BC₆NSi₈ (space group P2₁/m) / HSE06 hybrid DFT / calculated band gap: 0.64 eV
Hf₇O₄₈SnV₈W₄ (space group P1) / HSE06 hybrid DFT / calculated band gap: 4.70 eV
copper protactinium oxide Cu₂Pa₄O₁₁ (space group C2/c) / r2SCAN meta-GGA / calculated band gap: 1.82 eV
barium sulfide BaS (space group P6₃/mmc) / HSE06 hybrid DFT / calculated band gap: 3.07 eV [expt.: BaS (NaCl type, Fm-3m): band gap = 3.81 eV (single crystal, 2 K, indirect, X conduction band to Γ valence band)]
magnesium cadmium tin arsenide MgCdSn₂As₄ (space group I4̄) / G0W0 with spin-orbit coupling / calculated band gap: 0.82 eV
CClIY₂ (space group P321) / r2SCAN+rVV10 / calculated band gap: 0.88 eV
iron vanadium nitride FeV₂N₃ (space group P6̄m2) / r2SCAN meta-GGA / calculated band gap: 0.00 eV
nickel indium antimonide Ni₂InSb (space group Pmma) / HSE06 hybrid DFT / calculated band gap: 0.00 eV
ordered Zr₀.₅Ti₀.₅O₂ (space group C2/c) / r2SCAN meta-GGA / calculated band gap: 3.49 eV [expt.: Zr0.5Ti0.5O2 (alloy, Pbcn): band gap = 3.65 eV (diffuse reflectance at room temperature)]
Pt-Tl compound PtTl₂ (space group I4/mcm) / r2SCAN+rVV10 / calculated band gap: 0.00 eV [expt.: band gap = 0 eV (C16, a metal, no gap)]
sodium hafnium tin boride NaHf₃SnB₅ (space group P3̄m1) / r2SCAN meta-GGA / calculated band gap: 0.00 eV
Ca3Y3Ir4Ge2Si4 (space group Amm2) / r2SCAN meta-GGA / calculated band gap: 0.00 eV
alacranite (As₈S₉) / DD-RSH-CAM with spin-orbit coupling / calculated band gap: 2.81 eV
Cd2BeO3 (space group Cmc21) / G0W0 with spin-orbit coupling / calculated band gap: 2.39 eV
Ni₃P₄₀Si₁₉Zn₁₈ (space group P1) / HSE06 hybrid DFT / calculated band gap: 0.61 eV
Ag₇EuIn₇Se₄Te₁₂Zn (space group P1) / r2SCAN+rVV10 / calculated band gap: 0.00 eV